{"compound": "K2Se", "space_group": "Fm-3m", "system": "on the lattice of Rb2Se", "method": "GGA-PBEsol", "calculated VBM–CBM gap [eV]": 1.84}
{"compound": "ordered Ge0.25Si0.75O2", "space_group": "C2/m", "system": "biaxially strained by -1.5% in the (100) plane", "method": "HSE06@PBE", "calculated E_g^dir [eV]": 6.251}
{"compound": "MnFeB8", "space_group": "P2/m", "system": "-2% uniaxial strain parallel to [001]", "method": "GGA-PBE", "magnetic moment [μ_B/atom]": 0.04}
{"compound": "PtSTe", "space_group": "P3m1", "method": "PBE+D3(BJ)", "volume per atom [Å^3/atom]": 20.1}
{"compound": "W2CrO9", "space_group": "P4/mmm", "method": "r²SCAN", "magnetic moment [μ_B/atom]": 0.00}
{"compound": "Pb5SSe2Te2", "space_group": "R3m", "method": "optB88-vdW", "volume per atom [Å^3/atom]": 31.7}
{"compound": "ordered Sn0.5Ge0.5C2", "space_group": "P3m1", "method": "r²SCAN", "ΔH_f [eV/atom]": 1.13}
{"compound": "ordered W0.5Mo0.5N", "space_group": "P-6m2", "method": "GGA-PBE", "volume per atom [Å^3/atom]": 10.2}
{"compound": "GaAs", "space_group": "P63mc", "system": "constrained to the InAs lattice", "method": "GGA-PBEsol", "compression modulus [GPa]": 20, "experimental value": "unstrained GaAs (F-43m): bulk modulus 74.8 GPa"}
{"compound": "LaRhGe3", "space_group": "I4mm", "system": "biaxially strained by -1% in the (001) plane", "method": "r²SCAN", "volume per atom [Å^3/atom]": 19.6}
{"compound": "InGa4AsSb4", "space_group": "R3m", "method": "vdW-DF-C09", "remark": "doubtful: it includes the strain energy of another functional's geometry", "ΔH_f [eV/atom]": -0.10}
{"compound": "GeSe", "system": "sheet", "method": "GGA-PBE", "E_vac − E_CBM [eV]": 3.39}
{"compound": "ordered ZnS0.75Te0.25", "space_group": "Cm", "method": "PBE0@PBE", "calculated E_g^dir [eV]": 2.604}
{"compound": "Cu6InAuS4", "space_group": "R-3", "method": "GGA-PBE", "remark": "doubtful", "electronic density of states near the Fermi level (within about 0.4 eV) [states/eV per atom]": 0.191}
{"compound": "Sc2InGaO6", "space_group": "P-3m1", "method": "MACE-MPA-0+D3(BJ) (machine-learned potential)", "G_H [GPa]": 44.21, "E_VRH [GPa]": 121.1, "stiffness matrix element C11 [GPa]": 230.4, "stiffness matrix element C12 [GPa]": 188.2, "stiffness matrix element C13 [GPa]": 81.13, "stiffness matrix element C33 [GPa]": 245.6}
{"compound": "ordered Hf0.25Zr0.75N", "space_group": "Pm-3m", "method": "r2SCAN+SOC", "calculated VBM–CBM gap [eV]": 0.00}
{"compound": "ZrTa4C5", "space_group": "C2/m", "system": "+2.4% (001) biaxial strain, out-of-plane dimension fixed", "method": "GGA-PBE", "electronic density of states near the Fermi level (within about 0.2 eV) [states/eV per atom]": 0.307, "E_strain [meV atom⁻¹]": 29.20, "avg. in-plane stress (+ = tension) [GPa]": 15.99}
{"compound": "zinc-blende ZnSe", "space_group": "F-43m", "method": "PBE+D3(BJ)", "volume per atom [Å^3/atom]": 23.3, "experimental value": "volume 22.76 Å³/atom (diffraction)"}
{"compound": "VMoS2Se2", "space_group": "P-6m2", "system": "constrained to the TaMoS2Se2 lattice", "method": "GGA-PBE", "electronic density of states near the Fermi level (within about 0.2 eV) [states/eV per atom]": 0.145, "spin polarization around the Fermi energy [%]": -25.02, "maximum local spin moment [μB]": 1.145}
{"compound": "RbAlO2", "space_group": "Fd-3m", "system": "+1.6% (111) biaxial strain, out-of-plane dimension fixed", "method": "GGA-PBEsol", "E_strain [meV atom⁻¹]": 5.738, "avg. in-plane stress (+ = tension) [GPa]": 3.577}
{"compound": "In5BN6", "space_group": "R3", "method": "WC", "remark": "doubtful: the gap is so narrow that the bands may be inverted", "hole conductivity effective mass (directional harmonic mean) [m_0]": 0.694}
{"compound": "TiWSi", "space_group": "P3m1", "method": "GGA-PBEsol", "basal-plane ρλ [10⁻¹⁶ Ω m²]": 29.70, "product of resistivity and electron mean free path along the c direction [10⁻¹⁶ Ω m²]": 36.80}
{"compound": "In2Ga3AlN6", "space_group": "Cm", "method": "GFN1-xTB (tight binding)", "G_H [GPa]": 41.67, "E_VRH [GPa]": 108.4}
{"compound": "TiNb5C5", "space_group": "Cm", "method": "GGA-PBEsol", "electronic density of states near the Fermi level (within about 0.4 eV) [states/eV per atom]": 0.295}
{"compound": "defect chalcopyrite CdGa2Se4", "system": "biaxially strained by -2% in the (001) plane", "method": "LDA", "calculated VBM–CBM gap [eV]": 1.27, "experimental value": "unstrained CdGa2Se4 (defect chalcopyrite, I-4): band gap 2.32 eV (direct, unpolarized optical absorption)"}
{"compound": "α-NaOH", "space_group": "Cmcm", "method": "GGA-PBE", "direction-averaged optical dielectric constant": 2.337, "zero-frequency electronic refractive index (directional average)": 1.529, "experimental value": "refractive index 1.47 (orthorhombic, at 589 nm, middle principal value)"}
{"compound": "InTe", "space_group": "P-6m2", "system": "biaxially strained by +1.5% in the (0001) plane", "method": "PBE+D4", "volume per atom [Å^3/atom]": 36.0, "experimental value": "unstrained InTe (Fm-3m): volume 29.22 Å³/atom (diffraction)"}
{"compound": "SnPtTe4", "system": "nanosheet", "method": "HSEsol", "remark": "doubtful: the gap is so narrow that the bands may be crossed or inverted", "calculated VBM–CBM gap [eV]": 0.14}
{"compound": "PbSnO3", "space_group": "Pm-3m", "system": "on the lattice of PbTiO3", "method": "PET-OMat-S (machine-learned potential)", "G_H [GPa]": 108.3, "E_VRH [GPa]": 283.1, "stiffness matrix element C11 [GPa]": 430.2, "stiffness matrix element C12 [GPa]": 151.6, "stiffness matrix element C44 [GPa]": 91.48}
{"compound": "RuWO5", "space_group": "I4mm", "system": "at p = 6 GPa", "method": "GGA-PBEsol", "magnetic moment [μ_B/atom]": 0.09}
{"compound": "wurtzite InAs", "space_group": "P63mc", "system": "-2% uniaxial strain parallel to [1-100]", "method": "PET-OMAD-S (machine-learned potential)", "E_strain [meV atom⁻¹]": 2.327, "σ (uniaxial, tension positive) [GPa]": -1.292}
{"compound": "Mn2SeO5", "space_group": "C2/m", "method": "r²SCAN", "maximum local spin moment [μB]": 4.500}